Calculated properties

Within DFT (PBE), the Zr-Au compound Zr2Au (space group I4/mmm) is found to have a density of states within about 0.2 eV of the Fermi energy of 0.527 states/eV per atom and an average electron speed at the Fermi level of 4.183 10⁵ m/s.
Ti6GaAlC2 (space group P4/mmm) was studied in DFT (PBE), where its density of states within about 0.2 eV of the Fermi energy equals 0.589 states/eV per atom.
CsLaTi2S6 (cesium lanthanum titanium sulfide) (space group P-6m2) (at 3 GPa) was studied in DFT (LDA), where its density of states within about 0.2 eV of the Fermi energy equals 0.293 states/eV per atom.
Within rev-vdW-DF2, zirconium nitride (ZrN) (space group P6_3/mmc) (+0.5% uniaxial strain along [0001]) is found to have a density of states within about 0.2 eV of the Fermi energy of 0.276 states/eV per atom, a strain-induced change in total energy of 0.504 meV per atom and a uniaxial tensile stress (negative in compression) of 2.359 GPa.
tungsten phosphide (WP) (space group Fm-3m) was studied in DFT (PBEsol), where its density of states within about 0.2 eV of the Fermi energy equals 1.005 states/eV per atom, its average electron speed at the Fermi level equals 5.664 10⁵ m/s and its energy relative to the WC-type phase equals 827.8 meV per atom.
the Li-Pt-Pd-Zn compound Li2PtPdZn4 (space group R-3m) (-3% uniaxial strain along [11-20], other dimensions held) was studied in DFT (LDA), where its density of states within about 0.2 eV of the Fermi energy equals 0.293 states/eV per atom, its strain-induced change in total energy equals 8.284 meV per atom and its uniaxial tensile stress (negative in compression) equals -6.624 GPa.
Within LDA+SOC, IrTe2 (space group P-3m1) is found to have a density of states within about 0.2 eV of the Fermi energy of 0.570 states/eV per atom and an average electron speed at the Fermi level of 5.217 10⁵ m/s.
In3O4Br (space group P4/mmm) (at 4 GPa) was studied in DFT (PBEsol) (remark: doubtful), where its density of states within about 0.2 eV of the Fermi energy equals 0.100 states/eV per atom.
Within DFT (PBE), the W-Ru-Ir-Co compound WRuIrCo (space group Pmmm) (+0.75% uniaxial strain along [100]) is found to have a density of states within about 0.2 eV of the Fermi energy of 0.520 states/eV per atom and an average electron speed at the Fermi level of 4.739 10⁵ m/s.
Within DFT (PBE), Mg4AuBi2Sb3 (magnesium gold bismuth antimonide) (space group Pm) (+2.4% uniaxial strain along [100]) is found to have a density of states within about 0.2 eV of the Fermi energy of 0.100 states/eV per atom, a strain-induced change in total energy of 1.497 meV per atom and a uniaxial tensile stress (negative in compression) of 0.652 GPa.
Within RPBE, LaMnSi2 (lanthanum manganese silicide) (space group Cmcm) (+1.2% biaxial strain in the (100) plane) is found to have a density of states within about 0.2 eV of the Fermi energy of 0.386 states/eV per atom, a degree of spin polarisation around E_F of -14.55 % and a maximum local spin moment of 1.963 μ_B. In experiments on LaMnSi2 (Cmcm), the ordered moment is 2.07 μB (for Mn, give or take 0.19, at 2 K, by neutron diffraction, on a powder).
LaTi2ScO6 (space group Cm) was studied in DFT (LDA), where its density of states within about 0.2 eV of the Fermi energy equals 0.370 states/eV per atom.
the Au-Mg compound AuMg3 (space group P6_3/mmc) (on the lattice of AuHg3) was studied in LDA (VWN) (remark: doubtful), where its density of states within about 0.2 eV of the Fermi energy equals 0.400 states/eV per atom.
Within r2SCAN+rVV10, TaWMo2C4 (space group P-6m2) is found to have a density of states within about 0.2 eV of the Fermi energy of 0.283 states/eV per atom.
Within optB88-vdW, the Ag-Pt-Au compound AgPt3Au2 (space group C2) (+0.8% biaxial strain in the (001) plane) is found to have a density of states within about 0.2 eV of the Fermi energy of 0.686 states/eV per atom.
Within PBE+rVV10L, WTiO4 (tungsten titanium oxide) (space group Cmmm) (+3% uniaxial strain along [010], other dimensions held) is found to have a density of states within about 0.2 eV of the Fermi energy of 0.597 states/eV per atom.
Within DFT (PBEsol), the In-Ni-Ag compound In2NiAg (space group F-43m) is found to have a density of states within about 0.2 eV of the Fermi energy of 0.391 states/eV per atom and an average electron speed at the Fermi level of 6.808 10⁵ m/s.
Within PW91, SrAl2PbO6 (strontium aluminum lead oxide) (space group P4/mmm) (at 8 GPa) is found to have a density of states within about 0.2 eV of the Fermi energy of 0.577 states/eV per atom.
Within TPSS, Mo2Nb2CN3 (space group P3m1) is found to have a density of states within about 0.2 eV of the Fermi energy of 0.326 states/eV per atom.
Within vdW-DF-C09, LuAu2In (space group Fm-3m) is found to have a density of states within about 0.2 eV of the Fermi energy of 0.417 states/eV per atom and an average electron speed at the Fermi level of 8.997 10⁵ m/s.
TiTaSi2 (titanium tantalum silicide) (space group R-3m) was studied in DFT (PBEsol), where its density of states within about 0.2 eV of the Fermi energy equals 0.626 states/eV per atom and its average electron speed at the Fermi level equals 3.938 10⁵ m/s.
Within WC, ScLuTi2O6 (scandium lutetium titanium oxide) (space group P-3m1) is found to have a density of states within about 0.2 eV of the Fermi energy of 0.488 states/eV per atom, a degree of spin polarisation around E_F of 46.33 % and a maximum local spin moment of 0.271 μ_B.
MgScPtSi (magnesium scandium platinum silicide) (space group P6_3mc) was studied in DFT (r2SCAN), where its density of states within about 0.2 eV of the Fermi energy equals 0.250 states/eV per atom.
TiSi2TaC4 (space group P3m1) (+1.6% biaxial strain in the (11-20) plane) was studied in DFT (PBE), where its density of states within about 0.2 eV of the Fermi energy equals 0.294 states/eV per atom, its strain-induced change in total energy equals 7.257 meV per atom and its mean in-plane stress σ_∥ (positive = tensile) equals 6.142 GPa.
YNbCS (space group R3m) was studied in r2SCAN+rVV10, where its density of states within about 0.2 eV of the Fermi energy equals 0.246 states/eV per atom and its average electron speed at the Fermi level equals 3.203 10⁵ m/s.
Within DFT (PBEsol), Ti3PtSi4 (titanium platinum silicide) (space group Pm) (-2% uniaxial strain along [001]) is found to have a density of states within about 0.2 eV of the Fermi energy of 0.651 states/eV per atom.
cupric oxide (CuO) (space group P4_2/mmc) (-1.2% uniaxial strain along [001]) was studied in PBE+D3, where its density of states within about 0.2 eV of the Fermi energy equals 0.547 states/eV per atom and its average electron speed at the Fermi level equals 3.024 10⁵ m/s.
Within DFT (PBE), Ti2HgC2 (titanium mercury carbide) (space group P4mm) is found to have a density of states within about 0.2 eV of the Fermi energy of 0.291 states/eV per atom.
Within DFT (LDA), Mn2CoNiGe2 (manganese cobalt nickel germanide) (space group P-6m2) is found to have a density of states within about 0.2 eV of the Fermi energy of 0.845 states/eV per atom, a degree of spin polarisation around E_F of -16.98 % and a maximum local spin moment of 2.289 μ_B.
the Ti-Ni-Al compound TiNiAl2 (space group I4/mmm) (+4.5% uniaxial strain along [001], other dimensions held) was studied in DFT (PBE), where its density of states within about 0.2 eV of the Fermi energy equals 0.979 states/eV per atom, its average electron speed at the Fermi level equals 2.305 10⁵ m/s, its degree of spin polarisation around E_F equals 15.92 %, its maximum local spin moment equals 0.785 μ_B, its strain-induced change in total energy equals 9.703 meV per atom and its uniaxial tensile stress (negative in compression) equals 4.734 GPa.
ordered Ta0.4Nb0.6N (space group R-3m) (at 10 GPa) was studied in optB88-vdW, where its density of states within about 0.2 eV of the Fermi energy equals 0.447 states/eV per atom.
the Fe-Pt-Pd-Ni compound FePtPdNi (space group Pmmm) was studied in PW91, where its density of states within about 0.2 eV of the Fermi energy equals 0.854 states/eV per atom, its average electron speed at the Fermi level equals 3.121 10⁵ m/s, its degree of spin polarisation around E_F equals -55.16 % and its maximum local spin moment equals 3.123 μ_B.